With MACE-MPA-0 (machine-learned potential), we obtain for orthorhombic Sc2HfS4 (No. 65) (remark: without LO-TO splitting) a highest Γ-point phonon frequency of 328 cm^-1.
With GGA-PBEsol, we obtain for orthorhombic Cu2PbSe2Te (No. 44) (remark: without LO-TO splitting) a highest Γ-point phonon frequency of 209 cm^-1.
With r²SCAN+D3(BJ), we obtain for stibnite diantimony trisulfide (No. 62) (-1% strain applied along the [001] axis) (remark: without LO-TO splitting) a highest Γ-point phonon frequency of 344 cm^-1.
Calculations on tetragonal SrO (strontium monoxide) (No. 136) with r²SCAN (remark: without LO-TO splitting) yield a highest Γ-point phonon frequency of 439 cm^-1. In experiments on SrO (Fm-3m), the highest zone-centre phonon is 224.2 cm⁻¹ (TO mode).
Calculations on monoclinic Mg3CdSSeTe2 (No. 8) with PET-MAD-S 1.6 (machine-learned potential) (remark: without LO-TO splitting) yield a highest Γ-point phonon frequency of 314 cm^-1.
With GGA-PBEsol, we obtain for LaLuNb2O8 (I-4) (remark: without LO-TO splitting) a highest Γ-point phonon frequency of 788 cm^-1.
Calculations on Nb2Ga (I4/mmm) with SevenNet-0 (machine-learned potential) (remark: without LO-TO splitting) yield a highest Γ-point phonon frequency of 166 cm^-1.
Calculations on TaNbV2N4 (Pmm2) with MACE-MPA-0 (machine-learned potential) (remark: without LO-TO splitting) yield a highest Γ-point phonon frequency of 608 cm^-1.
Calculations on orthorhombic RbLiTa2O6 (No. 25) with GGA-PBEsol (remark: without LO-TO splitting) yield a highest Γ-point phonon frequency of 842 cm^-1.
With r²SCAN, we obtain for NaBrF2 (P63/mmc) (at 4 GPa) (remark: without LO-TO splitting) a highest Γ-point phonon frequency of 550 cm^-1.
Calculations on Li2Mg2TlGaO6 (C2) (+1.5% biaxial strain in the (001) plane, other dimensions held) with r²SCAN (remark: without LO-TO splitting) yield a highest Γ-point phonon frequency of 575 cm^-1.
With SevenNet-l3i5 (machine-learned potential), we obtain for triclinic Ba2IrBiO6 (No. 2) (remark: without LO-TO splitting) a highest Γ-point phonon frequency of 655 cm^-1.